Formula, Space group, Case, experiment, Theory, Remark, Result
hexagonal Gd2O3, P-3m1, -, "Gd2O3 (body-centred cubic, Ia-3): density = 7.407 g/cm³ (288 K)", PBEsol, -, crystallographic density D_x 8.691 g/cc; mean nearest-neighbour distance 2.297 angstrom; cell parameter a 3.702 angstrom; c lattice constant 5.835 angstrom; average distance d_avg from Gd to the 4 nearest atoms 2.251 angstrom
Ge6Ta2W, "C222, No. 21", -, -, HISS, -, calculated energy gap 0.0 eV
Hf4Au4InGa3, P-43m, -, -, r2SCAN, -, heat of formation -0.5 eV/atom
AgAu2Ni, "Cm, No. 8", -, -, EAM (force field), -, G_VRH 35.97 GPa; modulus of elasticity (Hill average) 99.91 GPa; maximum phonon frequency at Γ (simulation cell) 200.0 cm⁻¹; mixing energy relative to Au3Ag and Ni3Ag in the Pmm2 structure -30.02 meV/atom; Poisson's ratio ν_H in the Hill approximation 0.389; longitudinal sound speed in the polycrystalline material 3.646 km/s
MgZn2SbS4, I-42m, -, -, vdW-DF3-opt1, -, electronic DOS in a window of about ±0.2 eV centered on the Fermi energy 0.723 states/eV per atom
ScCu2GaO4, P-3m1, -, -, r2SCAN, -, crystallographic density D_x 5.375 g/cc; mean nearest-neighbour distance 1.888 angstrom; cell parameter a 3.092 angstrom; c lattice constant 11.41 angstrom; avg. NN distance at the Ga site (6 neighbors) 2.029 angstrom
AsGa2N, "P-4m2, No. 115", shear strain of +4.5% between the [110] and [001] directions, -, optPBE-vdW, without LO-TO splitting, ω_max(Γ) 488 cm⁻¹
zincblende BP, -, shear strain of +1.5% between the [001] and [110] directions, unstrained BP (F-43m): band gap = 2.1 eV, RS-DDH, -, calculated energy gap 1.8 eV
AsHgLiMg, "F-43m, No. 216", -, -, RPA@r2SCAN, -, heat of formation -0.4 eV/atom
ordered Cd0.25Zn0.75S, "Pmm2, No. 25", -, "Cd0.25Zn0.75S (alloy, P63mc): band gap = 3.2 eV (film, optical absorption)", sX-LDA, -, calculated energy gap 2.5 eV
ordered ZnS0.5Se0.5, "P-4m2, No. 115", "biaxial ε_∥ = +2.4%, (001) plane", -, r2SCAN, -, strain along the (001) plane normal -2.921 %
Ge7Pb3, "R3m, No. 160", -, -, PET-OMAD-S (machine-learned potential), -, mean atomic volume 27 A^3/atom
AgAl2RuTi2, "P-6m2, No. 187", -, -, PET-OMAD-S (machine-learned potential), -, mean atomic volume 15 A^3/atom
Ge3S5Se5Sn2, "P3m1, No. 156", -, -, rVV10, -, heat of formation -0.2 eV/atom
Si2SSe3, C2, -, -, PBEsol, -, aggregate shear-wave velocity V_S 2.101 km/s; θ_D from elastic constants 238.1 K
NbO, R-3m, -, -, SOGGA, -, electronic DOS in a window of about ±0.2 eV centered on the Fermi energy 0.451 states/eV per atom; mean magnitude of the group velocity on the Fermi surface 7.503 10⁵ m/s
SSeTe2Ti2, "P3m1, No. 156", -, -, HSE06+D3(BJ), -, heat of formation -1.1 eV/atom
CuI4In, "I-4, No. 82", -, -, PBEsol, -, C13 8.28 GPa; C33 19.35 GPa; C44 9.84 GPa; Poisson's ratio ν_H in the Hill approximation 0.211; longitudinal sound speed in the polycrystalline material 1.835 km/s; aggregate shear-wave velocity V_S 1.110 km/s
PbSn2Ta9, "C2/m, No. 12", "biaxial ε_∥ = -3.6%, (100) plane", -, PBEsol, doubtful, "average in-plane normal stress (+ tensile, − compressive) -3.052 GPa"
Sr4Zr3PbO12, Im-3m, -, -, BEEF-vdW, doubtful, reciprocal of the direction-averaged inverse hole effective mass 1.368 m0
Nb4Ru, Fmmm, -, -, vdW-DF2, -, electronic DOS in a window of about ±0.2 eV centered on the Fermi energy 1.249 states/eV per atom
Ga2PoS4, "I4/m, No. 87", "biaxial ε_∥ = +3.6%, (001) plane", -, r2SCAN+rVV10, -, calculated energy gap 2.0 eV
CdZnGeSe4, I-4, "+2.4% uniaxial strain along [100], other dimensions held", -, DD-RSH-CAM, -, calculated energy gap 2.1 eV
In4NiPd, "P4/mmm, No. 123", -, -, r2SCAN+rVV10, -, electronic DOS in a window of about ±0.2 eV centered on the Fermi energy 0.407 states/eV per atom
PtRu2W, "P4/mmm, No. 123", -, -, r2SCAN, -, cell parameter a 3.899 angstrom; c lattice constant 3.779 angstrom; crystallographic density D_x 16.79 g/cc; mean nearest-neighbour distance 2.715 angstrom
Cu2ZnGeS3Te, Cm, -, -, HSE06, -, heat of formation -0.5 eV/atom
elpasolite F6InNaRb2, -, -, -, HSE06, -, frequency of the lowest Γ-point optical mode (negative values denote imaginary frequencies) 27.77 cm⁻¹
Au2S2Se2SiZn, "C2, No. 5", -, -, HSE06, doubtful: it relaxed to a cell whose proportions differ from the given one's by over 8%, m_e* 0.24 m0
Al2As3B4Sb3, "P3m1, No. 156", -, -, r2SCAN, -, heat of formation 0.0 eV/atom
Mg5CdPt4Au2, I4/mmm, -, -, rev-vdW-DF2, doubtful: it includes the strain energy of another functional's geometry, heat of formation -0.7 eV/atom
Mg3Hg3Se4Te2, P3m1, -, -, AM05, doubtful: it includes the strain energy of another functional's geometry, heat of formation -0.6 eV/atom
Co3GaMn2, "Cmmm, No. 65", -, -, PBEsol+DMFT, -, largest local d moment surviving at long times in the paramagnet 3.290 μ_B; largest instantaneous d-shell moment m_inst 3.504 μ_B